HSE run on tellurium(II) bromide [P4_2/mnm], on the lattice of TeI2 finished: computed smallest direct gap = 1.139 eV
PBE+D3 run on BCT-zinc(II) oxide finished: computed smallest direct gap = 0.773 eV; vs observed: ZnO (P63mc): band gap 3.4 eV
PBE0@PBE run on Sn2S3Se [P3m1], at 4 GPa finished: computed smallest direct gap = 2.292 eV
GW (G₀W₀@PBE) run on ZrTiSn2S8 [C2/m] finished: computed smallest direct gap = 0.799 eV